When V4In2CO [P-3m1] is calculated with PBEsol, the elastic constant C33 is 267.4 GPa, the elastic constant C44 is 90.00 GPa, the VRH Poisson's ratio is 0.312, the speed of sound (longitudinal, polycrystalline) is 5.722 km s⁻¹, the polycrystalline shear wave velocity is 2.992 km s⁻¹ and the Debye characteristic temperature from elastic data is 421.5 K.
We ran HSE06 on Mo3S2Te4 [P3m1, No. 156] and found that its calculated E_gap is 0.00 eV.
We ran MACE-MPA-0 (machine-learned potential) on NbTaAs4 [Cm, No. 8] and found that its formation energy per atom is -0.51 eV per atom.
When Ag3Si [Pmm2, No. 25] is calculated with PBEsol, the polycrystalline shear wave velocity is 1.537 km s⁻¹ and the Debye characteristic temperature from elastic data is 205.3 K.
We ran WC on Al2Te3 [Imm2] and found that its calculated direct gap Eg,dir is 1.046 eV. Experimentally, Al2Te3 (wurtzite, P63mc) has an optical gap of 2.2 eV (300 K).
When NiV [P21/m, No. 11] (+0.8% uniaxial deformation along [010]) is calculated with HSE06, the minimum optical phonon frequency ω_min at the Γ point (imaginary modes negative) is 122.4 cm^-1.
When CrHf4 [I4/m, No. 87] (pressurized to 6 GPa) is calculated with PBEsol (remark: without LO-TO splitting), the maximum zone-center phonon frequency (no LO-TO splitting) is 231 cm^-1.
We ran optB88-vdW on Ag4TeSe5 [I4/m, No. 87] and found that its mean density of states in a window of roughly ±0.2 eV centred on EF is 0.460 states/eV per atom.
We ran GW (G0W0 from r²SCAN) on rock-salt SrTe and found that its calculated E_gap is 3.15 eV. In the lab, SrTe (Fm-3m) shows a smallest direct gap of 3.6 eV (optical spectroscopy).
We ran r²SCAN+rVV10 on RuCo2Ta [P4/mmm, No. 123] and found that its mean density of states in a window of roughly ±0.4 eV centred on EF is 0.926 states/eV per atom.
We ran HSE06+D3(BJ) on Pt3TiS8 [P-3m1, No. 164] and found that its calculated E_gap is 0.23 eV.
When CuLaAs2 [R-3m, No. 166] is calculated with PBEsol, the formation energy per atom is -0.58 eV per atom.
When In2Ga2S2TeSe [Pm] is calculated with LDA, the formation energy per atom is -0.46 eV per atom.
We ran r²SCAN+rVV10 on NiAlP [F-43m] and found that its mean density of states in a window of roughly ±0.2 eV centred on EF is 0.147 states/eV per atom, its direction-averaged Drude plasma frequency is 2.625 eV and its direction-averaged ρλ is 37.79 10⁻¹⁶ Ω m².
We ran LDA+SOC on VRuIr2O8 [Immm] and found that its magnetization M is 0.05 μB per atom.
We ran GAM on CrSi2 [Fddd, No. 70] and found that its formation energy per atom is -1.08 eV per atom. Experiment gives CrSi2 (P6222) a formation enthalpy of -23.1 kcal/mol (298 K).
We ran optB88-vdW on ScNi2Ge2 [I4/mmm, No. 139] and found that its mean density of states in a window of roughly ±0.2 eV centred on EF is 0.810 states/eV per atom.
We ran LDA on Pt3BaP [P4mm, No. 99] and found that its cell volume per atom is 18.5 Å³ per atom.
We ran PET-MAD-S 1.6+D3(BJ) (machine-learned potential) on Ru2SrO6 [P-31m, No. 162] (-1.5% (0001) biaxial strain) (remark: without LO-TO splitting) and found that its maximum zone-center phonon frequency (no LO-TO splitting) is 658 cm^-1. Measurements on unstrained Ru2SrO6 (layered hexagonal, Ru honeycomb, P-31m) find a highest zone-centre phonon of 632.5 cm⁻¹ (powder, 300 K, polarized Raman).
When HfCdZnO4 [Amm2, No. 38] is calculated with WC (remark: doubtful: it includes the strain energy of another functional's geometry), the mixing energy relative to Zn2HfO4 and Cd2HfO4 in the Cmmm structure is 35.10 meV/atom.
When SiO2 [I4/m] is calculated with r2SCAN, the formation energy per atom is -2.81 eV per atom. Experimentally, SiO2 (alpha, P3121) has a formation enthalpy of -910.94 kJ/mol (298 K).
When chalcopyrite ZnSnAs2 [I-42d] is calculated with HSE06, the calculated direct gap Eg,dir is 0.698 eV. When it is measured, the band gap is 0.7 eV (polycrystal, thermal gap from Arrhenius slope of high-temperature conductivity).
We ran r2SCAN on NiRh3Ca2 [R-3m, No. 166] (-1% uniaxial deformation along [1-100]) and found that its mean density of states in a window of roughly ±0.2 eV centred on EF is 0.818 states/eV per atom, its total energy per atom referenced to zero strain is 0.813 meV/atom and its applied uniaxial stress (σ > 0 for tension) is -1.516 GPa.
When AgAuZr2 [P4mm, No. 99] is calculated with PBEsol, the minimum optical phonon frequency ω_min at the Γ point (imaginary modes negative) is 109.3 cm^-1, the phonon-limited in-plane resistivity ρab at 300 K is 14.28 micro-ohm cm, the phonon resistivity ρph parallel to c at T = 300 K is 16.21 micro-ohm cm, the electron-phonon coupling parameter is 0.253 and the mean free path of electrons at 300 K is 9.493 nm.
When Sc6InN7 [I4/mmm] is calculated with PBEsol, the isotropic shear modulus μ (Hill approximation) is 149.8 GPa, the aggregate Young's modulus Y (VRH) is 362.0 GPa, the elastic constant C11 is 421.4 GPa, the elastic constant C12 is 91.71 GPa, the elastic constant C13 is 113.8 GPa and the elastic constant C33 is 380.2 GPa.
We ran BEEF-vdW on LaRuNAs [P4/nmm] and found that its mean density of states in a window of roughly ±0.2 eV centred on EF is 0.411 states/eV per atom.
When Ge5SiN8 [F-43m, No. 216] is calculated with PET-OMat-S (machine-learned potential), the minimum optical phonon frequency ω_min at the Γ point (imaginary modes negative) is 143.0 cm^-1, the lattice thermal conductivity (κxx + κyy + κzz)/3 at 300 K is 33.90 W/(m·K) and the mean phonon thermal conductivity κph at 300 K, excluding phonon-isotope scattering is 35.83 W/(m·K).
When Au5Co [Cmmm, No. 65] is calculated with vdW-DF2 (remark: not the ground state), the mean density of states in a window of roughly ±0.2 eV centred on EF is 0.428 states/eV per atom, the spin polarisation in the vicinity of the Fermi level is -27.13 % and the max. atomic spin moment ms is 1.886 μ_B.
When PbAl2ZrO6 [P-3m1] is calculated with B1WC, the calculated direct gap Eg,dir is 2.414 eV.
When In3BN2P2 [P-4m2] (+1.5% biaxial strain in the (001) plane, other dimensions held) is calculated with PET-OMAD-S (machine-learned potential) (remark: without LO-TO splitting), the maximum zone-center phonon frequency (no LO-TO splitting) is 618 cm^-1.
When Hf2ZrRh [P4/mmm] is calculated with RPA@r²SCAN, the formation energy per atom is -0.43 eV per atom.
When stannite HgCu2GeS4 (-0.75% uniaxial deformation along [110]) is calculated with PBE0, the cell volume per atom is 20.1 Å³ per atom. When unstrained HgCu2GeS4 (I-42m) is measured, the volume is 19.84 Å³/atom (diffraction).